Q: What does DFT-r2SCAN give for tetragonal lanthanum magnesium cadmium germanide (LaMgCdGe2) (I-4m2, tetragonal)?
A: The volume per atom is 22.6 Å^3/atom.

Q: What does DFT-r2SCAN give for Ti2AgC (P63/mmc)?
A: The volume per atom is 14.1 Å^3/atom.

Q: What does r2SCAN+rVV10 give for KDy2Cl7 (P21/c)?
A: The volume per atom is 26.6 Å^3/atom.
In experiments on it, the volume is 27.66 Å³/atom (diffraction).

Q: What does r2SCAN+U give for monoclinic mercury vanadium oxide (HgV4O10) (C2/m, monoclinic)?
A: The volume per atom is 13.0 Å^3/atom.